First-principles data

r²SCAN+rVV10 predicts that orthorhombic GaCd2SbS2 in Cmc21 has a ΔE_f of -0.55 eV atom⁻¹.

r²SCAN predicts that monoclinic Co2Fe6Mn in C2/m has a maximum local magnetic moment of 3.30 μB, a net magnetization of 2.54 T, a magnitude of the spin polarisation P at the Fermi energy of 58 % and a lowest energy among non-FM spin configurations, referenced to FM of 54 meV per magnetic atom.

r²SCAN+U predicts that SrCuO2 in Cmcm has a net magnetic moment μ of 0.00 μB per atom.

r²SCAN gives a (013) slab of orthorhombic CoYC in Pmmm a surface formation energy of 1.70 J m⁻².

phonons at Γ and the response to a field (r²SCAN+rVV10) gives tetragonal LaPb4KSe6 in I41/amd (temperature: 600, bands: hse06, carriers: holes, doping: 19) a static dielectric constant used in AMSET of 82.6 and a ħω_po of 18 meV.

r²SCAN+rVV10 predicts that Cs6Ba2Pd in P-3m1 has a ΔE_f of -0.09 eV atom⁻¹.

In the lab, Nb2Cu3O8 (P-1) shows a thermal conductivity of 6.1 W/(m K) (polycrystal, 95% dense, 295 K, xenon flash). Boltzmann equation in the hybrid HSE06 predicts that triclinic Nb2Cu3O8 in P-1 (remark: without scattering by spins) has a ratio of largest to smallest principal lattice thermal conductivity at 300 K from the phonon Boltzmann equation at the HSE06 level of 2.79, a smallest principal value of the HSE06 BTE lattice thermal conductivity tensor at 300 K of 3.21 W/mK and a Tr(κ_ph)/3 at 300 K at the HSE06 level of 6.6 W/mK.

r²SCAN gives the (101) surface of ScRh2In in P4/mmm a vacuum work function of 4.08 eV.

r²SCAN predicts that trigonal Sc4CaB4ON2 in P3m1 has a smallest principal value of the phonon-limited resistivity tensor at 300 K of 15.92 μΩ·cm.

HSE06 predicts that orthorhombic CeSrBaO4 in Pmc21 has a theoretical lowest direct bandgap of 4.28 eV.

the Bethe-Salpeter equation (on r²SCAN's bands) predicts that BaGe2PN5 in P212121 (gap: HSE06) has a lowest singlet exciton binding energy from the Bethe–Salpeter equation of 0.209 eV and an E(first non-dark singlet) − E(S_1) of 209 meV.

ensemble Monte Carlo (on r²SCAN's valleys corrected by HSE06) gives trigonal ZnBe2Li3As3 in P3m1 (bands: hse06, direction: fastest, kelvin: 300, field: 100, length: 50) a Monte Carlo electron mobility along the field of 410 cm² V⁻¹ s⁻¹.

AMSET (r²SCAN's bands fitted to HSE06's, with spin-orbit coupling) predicts that cubic RhPTe in P213 (temperature: 600, bands: hse06, carriers: electrons, doping: 21) has a polar optical phonon (POP) fraction of intrinsic electron scattering at 600 K of 85 %, a polar optical phonon scattering rate of electrons in the pure crystal at 600 K of 29.0 per ps and a Seebeck coefficient at 600 K and an electron concentration of 10²¹ cm⁻³ (AMSET) of -179 μV/K.

r²SCAN gives rhombohedral ordered Sn0.5Ge0.5Te in R3m an elastic shear modulus of 12 GPa and a tensile modulus of 30 GPa.

r²SCAN+rVV10 gives tetragonal ordered Ga0.75Al0.25Sb in I-42m an elastic shear modulus of 34 GPa and a tensile modulus of 85 GPa.

r²SCAN gives the (031) surface of Co3NiB2 in Pma2 a surface formation energy of 2.82 J m⁻².

r²SCAN gives monoclinic ordered Ba0.5Ca0.5N2 in C2/m a charge-current spin polarization P_j (majority spin positive) of 0.00 %, a smallest unscreened plasma frequency for any polarisation direction of 0.34 eV, a maximum directional plasma frequency ω_p,max of 0.83 eV, a resistivity × mean free path (ρλ) of 324.7 10⁻¹⁶ Ω m², a resistivity–mean free path product along the most favorable axis of 198.7 10⁻¹⁶ Ω m² and a highest ρλ among the transport axes of 694.6 10⁻¹⁶ Ω m².

HSE06 with independent particles predicts that PtGaSnIrS2 in P21 (wavelength: 248) has an α_HSE06(248 nm) of 108.59 per μm and an ion-clamped IPA dielectric constant computed on HSE06 bands of 13.70.

r²SCAN predicts that D019 Co3W has a theoretical density of 13.02 g/cm^3, an energy above the convex hull of competing phases of 88 meV atom⁻¹, a cohesion energy of 5.45 eV atom⁻¹ and a N(E_F) of 0.67 per eV per atom.

r²SCAN gives orthorhombic NaSiB3 in Pnma a theoretical density of 2.33 g/cm^3, an energy above the convex hull of competing phases of 150 meV atom⁻¹ and a cohesion energy of 4.86 eV atom⁻¹.

r²SCAN predicts that rhombohedral AsP7 in R3 (carriers: holes, per-atom: 0.1) has a superconducting critical temperature T_c at a hole concentration of 0.1 per atom in r2SCAN of 15.1 K, a superconducting critical temperature T_c at a hole doping of 0.1 per atom (anisotropic theory, r2SCAN) of 15.6 K, an e-ph coupling parameter for 0.1 doped holes per atom using the r²SCAN functional of 1.22 and a r2SCAN logarithmically averaged phonon energy ħω_log at a doping of 0.1 holes per atom of 13.3 meV.

HSE06 gives tetragonal ThBiLa3O4Te in P4mm a ΔE_f of -3.01 eV atom⁻¹.

r²SCAN predicts that trigonal Al2Fe2SiTe2 in P-3m1 has a net magnetic moment μ of 0.00 μB per atom.

r²SCAN gives cubic Fe4MnTa3Sb4 in P-43m a maximum local magnetic moment of 3.65 μB, a net magnetization of 0.00 T and a lowest energy among non-FM spin configurations, referenced to FM of -6 meV per magnetic atom.